First-principles data

With optPBE-vdW, we obtain for Ta2HfS5Se (P3m1, no. 156) a calculated band gap of 0.00 eV.
When unstrained AlN (2H, P63mc) is measured, the band gap is 6.2 eV (300 K). Calculations on w-AlN (shear strain of +3.38% between the [0001] and [11-20] directions) with B3LYP yield a calculated band gap of 6.17 eV.
With DD-RSH-CAM+SOC, we obtain for Mg4SeTe3 (I-42m, no. 121) ((001) in-plane biaxial strain of +1.6%) a calculated band gap of 3.35 eV.
With mBEEF, we obtain for PbSi4C (Imm2, no. 44) (-1.2% axial strain in the [010] direction) a calculated band gap of 0.00 eV.
Calculations on Al2CuSrSi (C2, no. 5) with HSE06 yield a calculated band gap of 0.00 eV.
With HSE12s, we obtain for HfSi2C3 (P3m1, no. 156) a calculated band gap of 1.66 eV.
With HISS, we obtain for Rb3WO3F3 (R3) (+1.5% shear strain between [1-100] and [11-20]) a calculated band gap of 6.94 eV.
Calculations on RhRbCs2Cl6 (Fm-3m, no. 225) with LMBJ yield a calculated band gap of 2.90 eV.
With HSE06, we obtain for GaPd2La (R-3m, no. 166) a calculated band gap of 0.00 eV.
Experimentally, GaTe0.5Se0.5 (alloy, monoclinic, C2/m) has a band gap of 1.8 eV (nanostructure, photoluminescence). Calculations on Ga2TeSe (R-3m) with HSE06 yield a calculated band gap of 0.00 eV.
With r2SCAN, we obtain for Ti4N2PSe (P-6m2, no. 187) a calculated band gap of 0.00 eV.
Calculations on NaSe (C2/m, no. 12) (cell parameters taken from NaS) with LDA yield a calculated band gap of 0.39 eV.
Experiment gives unstrained SnSe2 (P-3m1) an optical gap of 1.21 eV (300 K, piezoreflectance). With HSE12s, we obtain for 1T-SnSe2 (P-3m1) (-1.5% biaxial strain in the (0001) plane) a calculated band gap of 1.22 eV.
Calculations on CdMgSSe (P3m1, no. 156) ((0001) in-plane biaxial strain of -1.5%) with HSE06 yield a calculated band gap of 2.34 eV.
Calculations on Cl (P21/c) with GW (G0W0 from r²SCAN) yield a calculated band gap of 5.05 eV.
With PBEsol, we obtain for AlAg5 (P-62m, no. 189) a calculated band gap of 0.00 eV.